DFT results

Zr2GeSiO8 (space group I-4, no. 82), +0.8% uniaxial strain along [100] by DFT (PBE) → calculated smallest direct gap 4.088 eV
Na2CO3 (space group C2/m), +1% biaxial strain in the (010) plane by DFT (PBE) → calculated smallest direct gap 3.840 eV
willemite-II Si3N4, at 12 GPa by PBE0@PBE → calculated smallest direct gap 6.574 eV [expt.: Si3N4 (c (cubic), Fd-3m) at ambient pressure: band gap 4.8 eV]
rutile HfO2 by revPBE → calculated smallest direct gap 3.928 eV [expt.: HfO2 (monoclinic, P21/c): smallest direct gap 5.61 eV (powder, 300 K, diffuse reflectance)]